Formula; Symmetry; Case; Method; Remark; Result; measured
MoN; P63/mmc; -; LDA; -; density of states within about 0.4 eV of the Fermi energy 0.395 states/eV per atom; -
tantalum(IV) sulfide (TaS2); -; I_{S} center in a sheet, 1/24 substitution; r2SCAN; -; density of states within about 0.4 eV of the Fermi energy 0.491 states/eV per atom; -
SbGaSe2Te; Pm, monoclinic; -; MACE-MPA-0 (machine-learned potential); doubtful: it includes the strain energy of another functional's geometry; formation energy per atom -0.25 eV atom⁻¹; -
β-gallium(III) oxide; C2/m, monoclinic; (100) slab, slab thickness = 12.1 Å; SevenNet-l3i5 (machine-learned potential); -; surface formation energy 0.44 J m⁻²; -
HfSnS4; P3m1, trigonal; Se_{S} center (site 2 of 4), 1/16 substitution; r2SCAN+rVV10; -; "theoretical largest Eg near the Fermi energy 1.292 eV; theoretical energy separation between the highest filled and lowest empty states 1.292 eV"; -
yttrium niobate (YNbO4); P2/c, monoclinic; -; MACE-MPA-0 (machine-learned potential); -; incompressibility 143 GPa; -
SC16 gallium(III) arsenide; -; (001) slab, slab thickness = 7.1 Å; r2SCAN; -; "mean nearest-neighbour (NN) spacing 2.424 Å; slab thickness d between the centres of the outermost atoms 6.246 Å; minimum nearest-neighbour distance 2.407 Å"; -
ruthenium metal (Ru); -; -; r2SCAN; -; "density of states within about 0.2 eV of the Fermi energy 0.815 states/eV per atom; mean Fermi velocity ⟨vF⟩ 6.530 10⁵ m/s"; -
Mg2AsBr; R3m, rhombohedral; V_{Mg}[0] center (3-fold site), supercell size: 28 atoms; PBEsol; doubtful; "total spin magnetic moment of the cell 0.222 μB; max. atomic spin moment ms 0.024 μB"; -
alpha-cristobalite silicon dioxide; -; (001) slab, slab thickness = 5.3 Å; PBE; -; ionization potential (IP) 8.04 eV; SiO2 (amorphous): ionisation energy 9.4 eV
MoRuN2; P63/mmc, hexagonal; V_{Ru}[0] center, 32 atoms per supercell, pure elements as reference; PBEsol; -; ΔEf -2.38 eV; -
CdHgSeTe; Pmm2, orthorhombic; V_{Se}[0] center, 32 atoms per supercell, pure elements as reference; LDA; -; ΔEf 2.21 eV; -
beta-Sn; I41/amd; -; r2SCAN; -; cell volume per atom 27.6 Å^3/atom; volume 27.05 Å³/atom (diffraction)
NaSbSSe; R3m, rhombohedral; (11-20) slab, slab thickness = 8.1 Å; HSE06@PBE; -; electron affinity 2.84 eV; -
zinc-blende GaP; F-43m; As substituting for P, 1 in 16; PBE; -; "lattice parameter a 5.518 Å; avg. dopant–NN distance (4 neighbors) 2.456 Å; relative change in volume per atom 0.823 %"; -
ThGe2; Cmmm; Ba substituting for Th, 25% Ba; r2SCAN; -; "lattice parameter a 4.045 Å; lattice parameter b 17.51 Å; lattice parameter c 4.233 Å; avg. dopant–NN distance (10 neighbors) 3.359 Å; relative change in volume per atom 6.327 %"; -
zirconium difluoride (ZrF2); -; sheet; PBEsol; -; ionization potential (IP) 4.29 eV; -
hcp aluminum; -; (10-10) slab, slab thickness = 12.3 Å; PBEsol; -; "mean nearest-neighbour (NN) spacing 2.799 Å; slab thickness d between the centres of the outermost atoms 10.39 Å; minimum nearest-neighbour distance 2.785 Å"; -
2H-tungsten diselenide; -; -; HSE06@PBE; -; "theoretical largest Eg near the Fermi energy 1.313 eV; theoretical energy separation between the highest filled and lowest empty states 1.313 eV"; band gap 1.2 eV (2H, bulk, indirect)
Ti2HfCN2; Imm2, orthorhombic; -; PET-OMat-S (machine-learned potential); -; cell volume per atom 10.6 Å^3/atom; -
TaNbP2; P-6m2, hexagonal; (11-20) slab, slab thickness = 5.0 Å; r2SCAN; doubtful: it includes the strain energy of another functional's geometry; surface formation energy 2.39 J m⁻²; -
ScAlO3; R3c; -; PBEsol; -; "relative permittivity εr (electronic contribution, averaged over directions) 4.242; long-wavelength refractive index n∞ averaged over polarisation directions 2.059; optical birefringence (extraordinary minus ordinary) -0.063"; -
Al4PAs2Sb; Pmm2, orthorhombic; P_{Sb}[0] center, 32 atoms per supercell, pure elements as reference; revPBE+D3(BJ); doubtful: it includes the strain energy of another functional's geometry; ΔEf -0.81 eV; -
Co2Al3; C2/m, monoclinic; -; r2SCAN; -; density of states within about 0.2 eV of the Fermi energy 0.473 states/eV per atom; -
Mg4ZnS5; C2/m, monoclinic; -; HSE06@PBE; -; theoretical smallest direct gap 3.180 eV; -
Hf2TiS6; C2/m, monoclinic; sheet, 2 monolayers; PBE+D3(BJ); -; hole effective mass (harmonic mean over directions) 0.229 m₀; -
MnAu2; I4/mmm; (001) surface, 17.4 Å film; PBEsol; -; surface formation energy 1.61 J m⁻²; -
MnFeNi2Pt4; I4/mmm; -; r2SCAN; -; cell volume per atom 13.7 Å^3/atom; -
MoGeSi; I4mm, tetragonal; (100) slab, slab thickness = 8.1 Å; SevenNet-0 (machine-learned potential); -; surface formation energy 1.34 J m⁻²; -
Ru2PSb; Pmn21, orthorhombic; (010) slab, slab thickness = 19.4 Å; PW91; doubtful: it includes the strain energy of another functional's geometry; surface formation energy 1.35 J m⁻²; -
CoIr2; P-3m1; (0001) surface, 12.7 Å film; MACE-MPA-0 (machine-learned potential); -; surface formation energy 1.93 J m⁻²; -
hcp elemental silver; P63/mmc, hexagonal; (10-10) slab, slab thickness = 12.4 Å; LDA; doubtful; density of states within about 0.2 eV of the Fermi energy 0.297 states/eV per atom; -